DFT results

[DFT-r2SCAN] Mg₃Pt₆Ga₂Bi (I4/mmm, tetragonal): net magnetic moment = 0.00 μB per atom
[DFT-r2SCAN] Cr2P (P21/m), no spin: bulk modulus = 227 GPa
[DFT-HSE06] Ag₄AuRu₃(SO₄)₈ (P1̄, triclinic): computed least direct gap = 1.39 eV, density = 4.25 g/cm³, energy above competing phases = 5 meV/atom
[r2SCAN+rVV10] cubic Na3Sb (Fm-3m): formation energy = -0.55 eV per atom [experimental value: Na3Sb (P63/mmc): formation enthalpy = -197.6 kJ/mol]
[DFT-HSE06] V₂SiO₄ (Imma, orthorhombic): computed least direct gap = 3.08 eV
[r2SCAN+rVV10] nickel phosphorus trisulfide (C2/m, monoclinic): largest atomic moment = 1.39 μB, magnetisation = 0.00 T, lead of parallel spins over the best other order = -54 meV per magnetic atom [experimental value: ordered moment = 1.05 μB (monoclinic layered honeycomb, for Ni, quoted from earlier experiment)]
[r2SCAN+rVV10] CsTa3O6 (R-3), (0001) surface: surface energy = 0.44 J/m²
[DFT-r2SCAN] α-tungsten trioxide (P4/ncc, tetragonal): density = 7.11 g/cm³, energy above competing phases = 5 meV/atom, cohesive energy = 6.43 eV/atom [experimental value: WO3 (P21/c): density = 7.16 g/cm³ (specific gravity), cohesive energy = 2439.8 kJ/mol (enthalpy of atomisation at 298.15 K)]
[DFT-r2SCAN] W₃B₂C₂ (P6₃/mmc, hexagonal): density = 14.28 g/cm³, energy above competing phases = 112 meV/atom, cohesive energy = 7.51 eV/atom, states at Fermi level = 0.28 per eV per atom
[DFT-HSE06] niobium(III) oxide (R3̄, rhombohedral): computed band gap = 0.49 eV
[DFT-r2SCAN] BiNbO₅ (P1̄, triclinic): formation energy = -1.81 eV per atom
[DFT-r2SCAN] Mg₂Si₂As₃P (C2, monoclinic), (301̄)-oriented surface: ionization potential = 5.40 eV
[DFT-r2SCAN] Li₂Au (Fm3̄m, cubic): formation energy = -0.30 eV per atom
[DFT-PBEsol] HgIn₂SnP₄ (P4̄2m, tetragonal): formation energy = -0.09 eV per atom
[DFT-r2SCAN] UOs₂SiC (Cmcm, orthorhombic): bulk modulus = 221 GPa
[DFT-HSE06] perovskite lanthanum tungsten nitride: formation energy = -1.03 eV per atom